{"formula": "Cu3LuMn4O12", "sg": "Im-3", "experimental value": "a = 7.241 Å (295 K, neutron or synchrotron X-ray diffraction)", "xc": "PBE+U", "lattice constant a [Å]": 7.388}
{"formula": "MoS3SeV", "sg": "P3m1", "xc": "PBE+D3(BJ)", "lattice constant a [Å]": 3.179, "lattice constant c [Å]": 11.92, "density [g/cm³]": 5.123, "mean distance to the nearest neighbour [Å]": 2.392, "shortest distance from Mo to its first shell of neighbours [Å]": 2.391, "longest distance from Mo to its first shell of neighbours [Å]": 2.520}
{"formula": "Li5VF8", "sg": "Cmmm", "xc": "PBE+U", "lattice constant a [Å]": 5.768, "lattice constant b [Å]": 8.582, "lattice constant c [Å]": 5.933}
{"formula": "BaO6SrV2", "sg": "P-6m2", "case": "spins ferromagnetic", "xc": "DFT-PBEsol", "lattice constant a [Å]": 5.652, "lattice constant c [Å]": 4.658, "density [g/cm³]": 5.448, "mean distance to the nearest neighbour [Å]": 2.105}